{"formula": "Sn₄RbO₈", "sg": "#87", "xc": "r²SCAN", "remark": "the crystal is unstable", "energy required to liberate one O₂ molecule [eV per molecule]": 3.85}
{"formula": "ScNdSi", "sg": "#139", "xc": "r²SCAN", "ΔEf [eV per atom]": -0.71}
{"formula": "IrBiBa₂O₆", "sg": "#148", "xc": "HSE06", "calculated bandgap energy [eV]": 1.23}
{"formula": "ErRb₂Cl₅", "sg": "#62", "xc": "r²SCAN+rVV10", "bulk elastic modulus [GPa]": 19}
{"formula": "cubic TiSrO₃(110) surface", "xc": "r²SCAN", "ionization potential (IP) [eV]": 6.31, "experiment": "TiSrO3 (cubic perovskite, Pm-3m): ionisation energy 7.5 eV ((001) face, photoelectron spectroscopy)"}
{"formula": "VRu₁₆Ca₇O₄₈(0001) surface", "sg": "#162", "xc": "r²SCAN", "surface energy γ [J m⁻²]": 0.83}
{"formula": "Cs2HfF6", "sg": "P-3m1", "xc": "G₀W₀@r²SCAN, before the exciton", "calculated Eg (G0W0, no excitonic correction) [eV]": 11.84}
{"formula": "ZnLa₃O(101) surface", "sg": "#74", "xc": "r²SCAN", "r2SCAN energy change on adsorption of H₂ without dissociation [eV]": -0.20}
{"formula": "TiScSb", "sg": "#129", "xc": "r²SCAN", "largest site-resolved magnetic moment [Bohr magnetons]": 0.67, "volume magnetization μ0M [T]": 0.00, "Fermi-level spin polarization magnitude [%]": 0.00, "magnetic energy difference ΔE = E_other − EFM (lowest-energy other order) [meV per magnetic atom]": -17}
{"formula": "TlMgCa", "sg": "#62", "xc": "r²SCAN+rVV10", "volume per atom [Å³ per atom]": 27.0}
{"formula": "alpha-SnPbF₄", "xc": "r²SCAN+rVV10", "net magnetization [Bohr magnetons per atom]": 0.00}
{"formula": "CoNb₁₅B₁₆", "sg": "#35", "xc": "r²SCAN", "density [g/cm3]": 7.48, "decomposition energy ΔEd (compound minus competing phases) [meV per atom]": 55, "cohesive energy Ec [eV per atom]": 7.03, "electronic DOS g(EF) [per eV per atom]": 0.30}
{"formula": "C15 Be₂Cu", "xc": "r²SCAN", "calculated bandgap energy [eV]": 0.00}
{"formula": "GdNi2Al3", "sg": "P6/mmm", "xc": "r²SCAN", "remark": "the magnetic order is undecided", "largest site-resolved magnetic moment [Bohr magnetons]": 7.15, "volume magnetization μ0M [T]": 0.30, "Fermi-level spin polarization magnitude [%]": 21, "magnetic energy difference ΔE = E_other − EFM (lowest-energy other order) [meV per magnetic atom]": -9}
{"formula": "TaLaCa₂O₆(010) surface", "sg": "#7", "xc": "r²SCAN", "ionization potential (IP) [eV]": 5.96}
{"formula": "Pb₂CuB₂O₆", "sg": "#14", "case": "V_{O}⁰ center", "xc": "r²SCAN", "change in total supercell magnetisation on introducing a vacancy [Bohr magnetons]": -2}